{"compound": "AgPbBr3", "space_group": "Pm", "method": "HSE06 hybrid DFT", "computed maximum gap around the Fermi energy [eV]": 3.400, "computed energy gap between occupied and unoccupied states [eV]": 3.400}
{"compound": "HfSn2PtS8", "space_group": "P3m1", "system": "neutral v_{Sn} (site 1 of 2), simulation box of 36 atoms", "method": "HISS", "computed maximum gap around the Fermi energy [eV]": 1.096, "computed energy gap between occupied and unoccupied states [eV]": 1.096}
{"compound": "Rb2AsP2", "space_group": "Fmmm", "system": "Se_{As}, 1 out of 6", "method": "HSE06 hybrid DFT", "remark": "doubtful: a hybrid seldom loses a moment, so this one has probably kept a false state from its start", "computed maximum gap around the Fermi energy [eV]": 0.603, "computed energy gap between occupied and unoccupied states [eV]": 0.000, "cell spin magnetic moment [μ_B]": 0.000, "highest spin magnetic moment among all atomic sites [μ_B]": 0.000}
{"compound": "BaSrSi", "space_group": "F-43m", "system": "neutral v_{Si}, simulation box of 24 atoms", "method": "B3PW91", "remark": "doubtful", "computed maximum gap around the Fermi energy [eV]": 0.274, "computed energy gap between occupied and unoccupied states [eV]": 0.274}
{"compound": "strontium orthostannate", "space_group": "Cmce", "system": "Sc_{Sn}, x_Sc = 25%", "lab value": "undoped Sr2SnO4 (Cmce): optical gap = 4.6 eV (roughly, at an unstated temperature, by optical absorption)", "method": "DFT-LDA", "computed maximum gap around the Fermi energy [eV]": 3.323, "computed energy gap between occupied and unoccupied states [eV]": 0.000}
{"compound": "RbKMg2Bi2", "space_group": "P4mm", "method": "r2SCAN meta-GGA", "computed maximum gap around the Fermi energy [eV]": 0.883, "computed energy gap between occupied and unoccupied states [eV]": 0.883}
{"compound": "MgCdZn2O4", "space_group": "Cmmm", "system": "neutral Cd_{Zn}, simulation box of 32 atoms", "method": "HSE06 hybrid DFT", "computed maximum gap around the Fermi energy [eV]": 2.515, "computed energy gap between occupied and unoccupied states [eV]": 2.515}
{"compound": "lanthanum stannate", "space_group": "Fd-3m", "system": "Te_{Sn}, 1 out of 8", "lab value": "undoped La2Sn2O7 (pyrochlore, Fd-3m): band gap = 4.3 eV", "method": "HSE06 hybrid DFT", "computed maximum gap around the Fermi energy [eV]": 2.740, "computed energy gap between occupied and unoccupied states [eV]": 2.740}
{"compound": "PdSnS", "space_group": "P213", "system": "neutral S vacancy, 24-atom cell", "method": "SCAN0", "computed maximum gap around the Fermi energy [eV]": 0.923, "computed energy gap between occupied and unoccupied states [eV]": 0.923}
{"compound": "SrPtO3", "space_group": "Cmcm", "system": "neutral v_{Pt}, simulation box of 30 atoms", "method": "TM", "computed maximum gap around the Fermi energy [eV]": 0.284, "computed energy gap between occupied and unoccupied states [eV]": 0.000}
{"compound": "In6GaP5As2", "space_group": "Cm", "system": "Sb_{As} (site 1 of 2), 1 out of 6", "method": "B1WC", "computed maximum gap around the Fermi energy [eV]": 0.563, "computed energy gap between occupied and unoccupied states [eV]": 0.563}
{"compound": "gallium niobate", "space_group": "I41md", "method": "rSCAN", "computed maximum gap around the Fermi energy [eV]": 2.400, "computed energy gap between occupied and unoccupied states [eV]": 2.400}
{"compound": "Ba3SiO", "space_group": "Imma", "lab value": "Ba3SiO (orthorhombic inverse perovskite, Pnma): band gap = 0.62 eV (ceramic, 300 K, diffuse reflectance)", "method": "HSE03", "computed maximum gap around the Fermi energy [eV]": 0.263, "computed energy gap between occupied and unoccupied states [eV]": 0.263}
{"compound": "Ga4NP3", "space_group": "R3m", "method": "LC-ωPBE", "computed maximum gap around the Fermi energy [eV]": 4.875, "computed energy gap between occupied and unoccupied states [eV]": 4.875}
{"compound": "silicon ditelluride", "system": "Sb_{Si} in a sheet, 1 out of 8", "method": "DFT (PBEsol)", "computed maximum gap around the Fermi energy [eV]": 0.779, "computed energy gap between occupied and unoccupied states [eV]": 0.000}
{"compound": "ilmenite-type nickel titanate", "system": "Ta_{Ni}, 1 out of 8", "method": "HSE06 hybrid DFT", "remark": "not the ground state", "computed maximum gap around the Fermi energy [eV]": 2.959, "computed energy gap between occupied and unoccupied states [eV]": 0.427, "cell spin magnetic moment [μ_B]": 11, "highest spin magnetic moment among all atomic sites [μ_B]": 1.712}